Calculated properties

DFT-PBEsol run on Nb₂PtAl₃ in Cmmm finished: atomic volume = 16 Å³/atom
PET-OMat-S (machine-learned potential) run on YAlGe in Cmcm finished: atomic volume = 23 Å³/atom [experimental value: volume 20.31 Å³/atom (diffraction)]